First-principles data

- CdIn2GeO6 (P-6m2): PBEsol average DOS within approximately ±0.2 eV of the Fermi level 0.087 states/eV per atom
- HfZrTi₂O₈ (P2, no. 3), uniaxially strained by +1.5% along [010], zero transverse strain: mBJ calculated smallest direct gap 3.981 eV
- PbWO₄ (I4₁/amd, no. 141): PBE Debye temperature from elastic wave velocities 198.6 K
- ZrSi₅C₆ (P3m1, no. 156): PET-OMAD-S (machine-learned potential) formation energy -0.13 eV atom⁻¹
- RuO₂ (I4₁/amd, no. 141): PBEsol cell volume per atom 11.8 A^3/atom [measured: RuO2 (P42/mnm): volume 10.45 Å³/atom (diffraction)]
- ScCu₂InO₄ (C2/m, no. 12), ε_biax = +1.2% in the (100) plane: SevenNet-0 (machine-learned potential) ΔE vs. the undeformed cell 2.304 meV/atom, mean in-plane stress (negative in compression) 2.213 GPa
- LiPbBr₃ (Pm-3m, no. 221): PBEsol elastic constant C44 1.64 GPa, Hill-averaged Poisson ratio 0.362
- YSc₃O₆ (R3, no. 146): PBEsol (remark: doubtful) electron band mass 1.61 m_0
- Cu3Au-type MnPt₃: MACE-MPA-0 (machine-learned potential) cell volume per atom 15.2 A^3/atom [measured: volume 14.83 Å³/atom (diffraction)]
- GeSi₃C₃Sn (P3m1, no. 156), uniaxially strained by +1.6% along [11-20], zero transverse strain: PBE+D3(BJ) average DOS within approximately ±0.2 eV of the Fermi level 0.113 states/eV per atom, ΔE vs. the undeformed cell 2.625 meV/atom, uniaxial stress σ (positive in tension) 3.796 GPa
- AsSbSTe₂, freestanding sheet, +1.5% in-plane biaxial strain: PBEsol electron band mass 0.09 m_0
- ZrCl4 (P2/c), -1% uniaxial strain along [100]: PBE+D3(BJ) (remark: without LO-TO splitting) highest phonon wavenumber at q = 0 (without LO–TO splitting) 397 cm⁻¹